Calculated properties

vdW-DF3-opt1 predicts that monoclinic Ag<sub>2</sub>In<sub>2</sub>GeO<sub>6</sub> (C2/m) has a CBM effective mass of 0.40 m_e. PBEsol gives Mg4AlSn (P4/mmm) a formation energy per atom of -0.02 eV per atom. MACE-MPA-0 (machine-learned potential) gives Mg2HgO3 (P-6m2) a Voigt–Reuss–Hill shear modulus of 17.25 GPa, a Hill-averaged Young's modulus of 48.76 GPa, a C<sub>11</sub> of 114.3 GPa, a C<sub>12</sub> of 106.7 GPa, a C<sub>13</sub> of 71.30 GPa and a C<sub>33</sub> of 123.2 GPa. MGGAC gives cubic TiMn<sub>2</sub>Ga (Fm-3m) (+1.2% isotropic strain within the (001) plane) (remark: doubtful) a density of states within about 0.2 eV of the Fermi energy of 0.685 states/eV per atom, a mean Fermi speed of 4.255 10⁵ m/s, a DOS spin polarization near E<sub>F</sub> of -32.11 % and a maximum site-projected spin moment of 3.421 μ_B. LDA predicts that orthorhombic AgAlO<sub>2</sub> has a cell volume per atom of 12.1 Å^3/atom. Experimentally, AgAlO2 (Pna21) has a volume of 12.73 Å³/atom (diffraction). RS-DDH gives Zn2SnTe4 (I-4) a computed E<sub>g</sub>^dir of 1.036 eV. PBEsol predicts that trigonal Th<sub>2</sub>NPO (P3m1) has a formation energy per atom of -2.36 eV per atom. PBEsol predicts that HfSe (P63/mmc) has a formation energy per atom of -1.19 eV per atom. PBEsol+D3 predicts that monoclinic MgCd<sub>3</sub>SeTe<sub>2</sub>S (Pm) has a cell volume per atom of 29.2 Å^3/atom. r²SCAN gives tetragonal W<sub>2</sub>B (I4/mcm) (+4.5% uniaxial deformation along [100], cell otherwise fixed) an average nearest-neighbor distance of 2.397 Å, a minimum first-shell distance around W of 2.407 Å and a maximum first-shell bond length around tungsten of 3.102 Å. LDA predicts that tetragonal GaAlP<sub>2</sub> (P-4m2) (-0.8% isotropic strain within the (110) plane) has a total energy per atom referenced to zero strain of 1.108 meV atom⁻¹ and an average in-plane stress (tensile positive) of -1.123 GPa. r²SCAN predicts that monoclinic SrZn<sub>2</sub>AlSi (C2) has a cell volume per atom of 19.5 Å^3/atom.